DFT results

r2SCAN+rVV10 predicts that C16H12F2N2O (P-1) has a calculated electronic band gap of 2.1 eV.

HSE06 hybrid DFT gives AgAsSe₂ (P4mm, tetragonal) a calculated electronic band gap of 0.0 eV. Experimentally, AgAsSe2 (rocksalt (B1), Fm-3m) has a band gap of 0.9 eV.

r2SCAN meta-GGA gives YNi2Zn9 (I41/amd) an imaginary part of the interband dielectric function at 0.5 eV of 124, an imaginary part of the interband dielectric function at 0.75 eV of 54, an imaginary part of the interband dielectric function at 1 eV of 34, an imaginary part of the interband dielectric function at 1.25 eV of 29, an imaginary part of the interband dielectric function at 1.5 eV of 25 and an imaginary part of the interband dielectric function at 2 eV of 21.

r2SCAN meta-GGA gives the Ti-Nb-Co compound Ti₅NbCo₄ (P4/mmm, tetragonal) a ⟨q_Bader⟩(Ti) of 1.22 e, a ⟨q_Bader⟩(Nb) of -0.69 e and a ⟨q_Bader⟩(Co) of -1.36 e.

r2SCAN meta-GGA gives the La-Mg-Ag-Zn compound LaMgAg₄Zn₂ (R3̄m, rhombohedral) an electric field gradient (EFG) V_zz at lanthanum nuclei of -3.83 ×10²¹ V/m², an asymmetry parameter η of the La EFG tensor of 0.00, an absolute value of eQV_zz/h at the lanthanum nucleus of 19.1 MHz, a highest La NQR frequency of 4.09 MHz, an electric field gradient (EFG) V_zz at magnesium nuclei of 0.21 ×10²¹ V/m² and an asymmetry parameter η of the Mg EFG tensor of 0.00.

r2SCAN meta-GGA predicts that InAm2SbO7 (Imma) has an Am-projected spin moment magnitude from a calculation with spin-orbit coupling of 5.23 Bohr magnetons and a total spin moment M_spin with spin–orbit coupling (SOC) of 11.70 μB per formula unit.

r2SCAN meta-GGA gives the Pd-Pt compound Pd₇Pt₅ (Cm, monoclinic) an average Bader volume of Pd of 14.3 Å3 and an average Bader volume of Pt of 16.1 Å3.

r2SCAN meta-GGA predicts that the zinc sulfide ZnS (P3m1, trigonal) has an ab-plane hole mass of 1.1 mₑ and a hole mass parallel to the c-axis of 2.7 mₑ. When ZnS (P63mc) is measured, the hole mass is 1.4 m_e (along c, top). When ZnS (phase not stated) is measured, the hole mass is 0.49 m_e (in the basal plane).

r2SCAN+rVV10 predicts that the lanthanum selenide La₂Se₅ (Cmcm, orthorhombic) has a small-sphere absorption in water over the 400–700 nm range of 32 μm²/μm³ and a small-sphere absorption in water over the 700–1350 nm range of 1.8 μm²/μm³.

r2SCAN meta-GGA predicts that the Fe-Co compound Fe₃Co (P4/nmm, tetragonal) has a ρλ product along the least favorable axis of 13.2 ×10⁻¹⁶ Ω m² and a current spin polarisation P of 65 %.

r2SCAN+rVV10 gives NaTl2NpCl6 (C2/m) an electron effective mass of 9.70 mₑ.

r2SCAN+rVV10 gives the gadolinium antimonide Gd₅Sb₃ (P6₃/mcm, hexagonal) (remark: metallic, and in good metals electrons carry most of the heat) a B/G ratio of 1.84, a P-wave velocity V_P of 3.67 km s⁻¹, a speed of sound (transverse waves) of 2.06 km s⁻¹, a mean sound velocity v_m of 2.29 km s⁻¹, a Θ_D of 224 K and a minimal lattice thermal conductivity (k_min) of 0.47 W m-1 K-1.

r2SCAN meta-GGA predicts that Yb₃SiO (Pnma, orthorhombic) has a ⟨q_Bader⟩(Yb) of 1.27 e, a ⟨q_Bader⟩(Si) of -2.30 e and a ⟨q_Bader⟩(O) of -1.50 e.

r2SCAN+U+rVV10 gives Al₂MnI₆Cl₂ (C2/m, monoclinic) a band center ε_3p − E_VBM of occupied Cl states of -3.31 eV.

r2SCAN+U shifted to the HSE06 gap predicts that CrMgSF₅ (P1, triclinic) has a calculated absorption edge offset above E_g of 0.27 eV, an E_onset (direct absorption, α = 10/μm) of 5.00 eV, an optical absorption coefficient for vertical transitions at a wavelength of 589 nm of 0.00 per μm and a photovoltaic efficiency limit of a 0.5 μm film from direct optical transitions of 5.0 %.

r2SCAN meta-GGA predicts that the palladium rhodium telluride PdRhTe (P2₁/m, monoclinic) has an imaginary part of the interband dielectric function at 0.5 eV of 45, an imaginary part of the interband dielectric function at 0.75 eV of 28, an imaginary part of the interband dielectric function at 1 eV of 24, an imaginary part of the interband dielectric function at 1.25 eV of 25, an imaginary part of the interband dielectric function at 1.5 eV of 25 and an imaginary part of the interband dielectric function at 2 eV of 19.

r2SCAN meta-GGA gives the Zr-Mo-Al compound ZrMoAl (Imma, orthorhombic) a CIELAB lightness L* of 81, a CIELAB red-green coordinate a* of 1, a CIE b* of 2 and a C* (CIELAB color) of 2.

r2SCAN meta-GGA predicts that the Ba-Mg-Au compound BaMg₂Au₃ (Cmcm, orthorhombic) has an average Bader volume of Ba of 28.9 Å3, an average Bader volume of Mg of 6.6 Å3 and an average Bader volume of Au of 34.1 Å3.

r2SCAN meta-GGA gives Cu₃BSe₄ (I4̄2m, tetragonal) a luminous transmittance T_lum for a 10 nm thin film of 89 %, a hyperbolic spectral bandwidth Δ(ħω) of 0.00 eV and a mean imaginary dielectric constant ε₂ due to interband transitions at wavelengths of 800 to 2500 nm of 20.

r2SCAN meta-GGA gives the actinium rhodium tin oxide AcRhSnO₆ (P3̄1c, trigonal) an average Bader volume of Rh of 10.2 Å3, an average Bader volume of Ac of 22.8 Å3, an average Bader volume of Sn of 10.1 Å3 and an average Bader volume of O of 14.7 Å3.

r2SCAN meta-GGA gives ScMg2Au (Cmcm) an imaginary part of the interband dielectric function at 3 eV of 8.3 and an imaginary part of the interband dielectric function at 5 eV of 5.4.

r2SCAN meta-GGA gives Mn₄MoSiC (Cmc2₁, orthorhombic) a PDOS(E_F) of molybdenum 4d orbitals per eV per atom of Mo of 0.42, a PDOS(E_F) of manganese 3d orbitals per eV per atom of Mn of 0.27, a PDOS(E_F) of silicon 3p orbitals per eV per atom of Si of 0.066 and a PDOS(E_F) of carbon 2p orbitals per eV per atom of C of 0.058.

r2SCAN+rVV10 gives the lithium neptunium tin bromide LiNpSn₂Br₈ (P2/m, monoclinic) a conduction-band effective mass at 20° from [101̄] of 18 mₑ and a m_e* at 22° from the (100) plane normal of 47 mₑ.

r2SCAN meta-GGA gives La₂Au₄GeBi (P3̄m1, trigonal) an electron occupation of the 4s subshell per germanium atom of 1.7, a germanium 4s band centre (filled states only, Fermi level at zero) of -7.93 eV, an electron occupation of the 4p subshell per germanium atom of 3.0, a germanium 4p band centre (filled states only, Fermi level at zero) of -2.45 eV, an electron occupation of the 6s subshell per bismuth atom of 1.8 and a bismuth 6s band centre (filled states only, Fermi level at zero) of -10.96 eV.

r2SCAN meta-GGA gives the Hf-Pd-Cu compound Hf₂Pd₃Cu₄ (C2/m, monoclinic) an unscreened Drude plasma energy of 3.92 eV, a smallest eigenvalue of the unscreened plasma frequency tensor of 3.55 eV, an energy of the lowest plasmon mode of 13.19 eV, a solar-weighted absorptance of an optically thick sample of 47 %, a luminous transmittance T_lum for a 10 nm thin film of 23 % and a hyperbolic spectral bandwidth Δ(ħω) of 0.00 eV.

r2SCAN+rVV10 gives CdTeBr₆ (C2/m, monoclinic) an effective hole mass along a direction 11° from the a axis of 0.71 mₑ, a hole effective mass m_h* at 11° from the (001) normal of 1.0 mₑ and a m_h* (∥ b) of 2.2 mₑ.

HSE06 hybrid DFT predicts that C₂₀H₂₈CoNa₂O₂₆ (P1̄, triclinic) has a largest absolute integrated magnetization in any Co atomic sphere of 2.65 Bohr magnetons.

r2SCAN+U gives the bismuth copper oxide BiCu₂O₄ (Fddd, orthorhombic) a density of states at the Fermi level with spin-orbit coupling of 0.27 per eV per atom.

r2SCAN meta-GGA predicts that the Ce-Co-Ga compound CeCoGa (C2/m, monoclinic) has a mean imaginary dielectric constant ε₂ due to interband transitions at wavelengths of 800 to 2500 nm of 31.

r2SCAN meta-GGA gives the barium copper silicide BaCu₄Si₂ (Cmmm, orthorhombic) a hyperbolic spectral bandwidth Δ(ħω) of 0.00 eV and a mean imaginary dielectric constant ε₂ due to interband transitions at wavelengths of 800 to 2500 nm of 16.

r2SCAN meta-GGA predicts that the La-Sn compound La₅Sn (C2/m, monoclinic) has an ε′(633 nm) of -11 and an imaginary dielectric function ε_2(633 nm) of 22.

r2SCAN+rVV10 shifted to the HSE06 gap gives MgCaSrSbAs (Cmc2₁, orthorhombic) a calculated absorption edge offset above E_g of 0.21 eV, an E_onset (direct absorption, α = 10/μm) of 2.61 eV, an optical absorption coefficient for vertical transitions at a wavelength of 589 nm of 3.3 per μm and a photovoltaic efficiency limit of a 0.5 μm film from direct optical transitions of 23.5 %.